Computed values

[DFT (r2SCAN)] K3NbO(PO4)2 [P21/c]: P–O nearest-neighbor distance = 1.50 Å, Nb–O nearest-neighbor distance = 1.75 Å, K–O nearest-neighbor distance = 2.62 Å
[r²SCAN+rVV10] RuBr3 [Pmmn]: Ru–Br nearest-neighbor distance = 2.47 Å
[r²SCAN+U] BaSrMo2O6 [I4/mmm]: Mo–O nearest-neighbor distance = 1.97 Å, Ba–O nearest-neighbor distance = 2.84 Å, Sr–O nearest-neighbor distance = 2.84 Å
[r²SCAN+U] Sr2FeZrO6 [P4/mmm]: mean Bader basin volume V_Bader of Sr = 16.4 Å^3, mean Bader basin volume V_Bader of Fe = 7.0 Å^3, mean Bader basin volume V_Bader of Zr = 9.4 Å^3, mean Bader basin volume V_Bader of O = 13.3 Å^3
[DFT (r2SCAN)] TaNiIr2 [P4/mmm]: Ni–Ir nearest-neighbor distance = 2.69 Å, Ta–Ir nearest-neighbor distance = 2.69 Å
[DFT (r2SCAN)] Ag2GaBSe4 [I-4]: electron effective mass mn* (density of states) = 0.13 m0, NC (300 K) = 1.2e+18 cm^-3, energy difference between the first and second conduction bands = 1.13 eV, effective hole mass = 0.88 m0, m*_DOS,h = 2.3 m0, valence-band effective DOS at 300 K = 8.6e+19 cm^-3
[r²SCAN shifted to the HSE06 gap] strontium amide (Sr(NH2)2) [I41/amd]: ordinary refractive index at 589 nm = 1.63, n (E ∥ c, λ = 589 nm) = 1.65
[DFT (r2SCAN)] ScNiRhSi3 [I4/mmm]: reflection dip wavelength λ_dip = 410 nm, dip reflectance = 44 %
[r²SCAN+rVV10] BiMnIn2Se6 [C2/c]: elastic stiffness constant C46 = 4.2 GPa
[DFT (r2SCAN)] lanthanum fluorosulfide (LaSF) [P63/mmc]: volume = 20 Å³/atom [expt.: LaSF (P4/nmm): volume = 18.96 Å³/atom (diffraction)]
[r²SCAN+rVV10] C8H12BrNO3 [P1]: mean Bader basin volume V_Bader of C = 7.8 Å^3, mean Bader basin volume V_Bader of H = 6.3 Å^3, mean Bader basin volume V_Bader of O = 14.8 Å^3, mean Bader basin volume V_Bader of N = 9.4 Å^3, mean Bader basin volume V_Bader of Br = 35.0 Å^3
[r²SCAN+rVV10] Tl3Cr2PaSe6 [C2/m]: density of states at the Fermi level = 0.48 per eV per atom